First-principles data

Crystal	Space group	Case	Theory	Remark	Result	measured
PdPt$_2$NiSi$_2$	P3m1	-	r²SCAN	-	theoretical density 11.88 g/cm3; ⟨d$_{NN}$⟩ 2.392 angstrom; unit-cell parameter a 3.906 angstrom; lattice constant c 6.470 angstrom; average distance d$_{avg}$ from Si to the 7 nearest atoms 2.410 angstrom	-
Hf$_2$IrPdSi$_2$	P2$_1$/c	2 + 2 superlattice	HSE	-	volume per atom 15.8 Å^3/atom	-
Sb$_2$As$_5$P$_5$	Pm	1 + 1 superlattice	HSE	-	theoretical energy band gap 0.00 eV	-
Ba$_2$Mg$_2$BiSbH$_2$	P4mm	1 + 1 superlattice	DD-r2SCANH	-	theoretical energy band gap 1.51 eV	-
Zr$_3$Ta$_3$AlIr	R3	1 + 1 superlattice	MACE-MPA-0 (machine-learned potential)	-	E$_f$ -0.25 eV atom⁻¹	-
B19 TiPd	Pmma	-	GGA-PBEsol	-	volume per atom 15.1 Å^3/atom	TiPd (Pm-3m): volume = 16.08 Å³/atom (diffraction)
CdHgZn4Se2Te4	C222	1 + 1 superlattice	optB88-vdW	doubtful: it includes the strain energy of another functional's geometry	E$_f$ -0.31 eV atom⁻¹	-
Sr$_2$FeRuO$_6$	Fm$\bar{3}$m	-	PBEsol+U	-	volume per atom 12.0 Å^3/atom	-